With r2SCAN+D3(BJ), we obtain for Hf2TiSe4Te2 (P3m1) (remark: doubtful) a density of states within about 0.4 eV of the Fermi level of 0.176 states/eV per atom.
With DFT-LDA, we obtain for a neutral vacancy on the titanium sublattice (VTi) in Sr2TiMnO6 (I4/m) (40-atom cell) a net spin moment of the cell of 8 μB and a largest spin moment on one atom of 1.665 μB.
Calculations on Sn2GeSiO8 (Cmm2) with revTPSS yield a theoretical widest gap near the Fermi level of 1.284 eV and a theoretical gap between filled and empty levels of 1.284 eV.
Calculations on fluorite-type platinum dialuminide (Fm-3m) with r2SCAN meta-GGA yield a highest zone-centre vibration of the computed cell of 321.8 cm⁻¹.
Calculations on the (0001) surface of Lu (P63/mmc) (13.7 Å film) with DFT (PBE) yield a density of states within about 0.2 eV of the Fermi level of 2.305 states/eV per atom.
Calculations on rock-salt cesium chloride with CHGNet 0.3.0 (machine-learned potential) yield a volume of 45.1 Å³ per atom. Measurements on it find a volume of 43.24 Å³/atom (diffraction).
Calculations on a film, in (010) orientation, of nickel germanide (about 10 Å thick) with WC yield a density of states within about 0.2 eV of the Fermi level of 0.410 states/eV per atom.
With DFT (PBEsol), we obtain for Ta3Nb3PN5 (C2) a mean distance from P to its 6 nearest neighbours of 2.359 Å and a mean distance from N to its 6 nearest neighbours of 2.262 Å.